| formula | space group | case | theory | remark | result | expt. |
|---|---|---|---|---|---|---|
| CoTaSi | F-43m | - | N12-SX | - | calculated direct gap Eg,dir 2.315 eV | - |
| CdHg2SSe2 | Imm2 | - | PBE0 | - | calculated direct gap Eg,dir 1.007 eV | - |
| barium fluosilicate | Fm-3m | - | HSE | - | calculated direct gap Eg,dir 9.043 eV | - |
| Hg3MgS4 | R3m | (0001) plane strained biaxially by +2.4%, remaining dimensions unchanged | evGW0@r2SCAN | - | calculated direct gap Eg,dir 0.698 eV | - |
| Ag2RaSiSe4 | I222 | - | SCAN | - | calculated direct gap Eg,dir 1.235 eV | - |
| AsS2 | P2_1 | - | HSE06+D3(BJ) | - | calculated direct gap Eg,dir 1.878 eV | - |
| Ge3Bi2Te6 | R-3m | shear strain of +5.4% between the [1-100] and [0001] directions | vdW-DF3-opt2 | - | calculated direct gap Eg,dir 0.688 eV | unstrained Ge3Bi2Te6 (R-3m): band gap 0.24 eV (0 K, intrinsic conductivity against temperature) |
| CaRbClBr2 | Cmcm | - | PBE0 | - | calculated direct gap Eg,dir 6.754 eV | - |
| SbInO3 | Pnma | - | HSE | - | calculated direct gap Eg,dir 3.047 eV; median optical transition energy 7.441 eV | - |
| InLaNa2Se4 | P2/m | - | r2SCAN-L | - | calculated direct gap Eg,dir 0.859 eV | - |
| In3AlBr12 | C2 | under biaxial strain of +0.8% in the (100) plane | rev-vdW-DF2 | - | calculated direct gap Eg,dir 2.382 eV | - |
| β-trilithium nitride | - | - | HSE | - | calculated direct gap Eg,dir 3.368 eV; harmonic mean of the directional hole effective masses 1.105 mₑ | - |
| SrHSeBr | P63mc | - | r2SCANh | - | calculated direct gap Eg,dir 4.493 eV | - |
| K3SiTe3 | C2/m | - | r²SCAN | - | calculated direct gap Eg,dir 2.458 eV | - |
| MoWO6 | - | atomically thin sheet, biaxially strained in plane by -1% | r²SCAN | - | calculated direct gap Eg,dir 2.464 eV | - |
| C20H10Cl8O4 | P-1 | - | TASK | - | calculated direct gap Eg,dir 2.671 eV | - |
| CdZn2SSe2 | Imm2 | - | PBE0 | - | calculated direct gap Eg,dir 2.859 eV | - |
| carbon bisulfide | Pbcn | - | rVV10 | - | calculated direct gap Eg,dir 2.639 eV | - |
| Ba6Pt5O15 | R32 | - | HSE | doubtful: a missing or small moment may come from starting with too little spin, or none | calculated direct gap Eg,dir 1.167 eV | - |
| ZnCaPH | R-3m | - | HSE | - | calculated direct gap Eg,dir 3.023 eV; harmonic mean of the directional hole effective masses 0.306 mₑ | - |
| Mg2Na2AsP | P-4m2 | in the Na2Cd2AsP lattice | HSEsol | - | calculated direct gap Eg,dir 1.797 eV | - |
| cubic perovskite ZnAgF3 | - | - | RS-DDH | - | calculated direct gap Eg,dir 5.900 eV | - |
| sodium hydroselenide | P2_1/m | shear strain of +0.75% between the [001] and [010] directions | HSE | - | calculated direct gap Eg,dir 3.503 eV; harmonic mean of the directional hole effective masses 0.682 mₑ; E(ε) − E(0) 0.018 meV atom⁻¹; τ_shear 0.044 GPa | - |
| hafnium(IV) silicate | Cmmm | - | GLLB-SC | - | calculated direct gap Eg,dir 4.548 eV | - |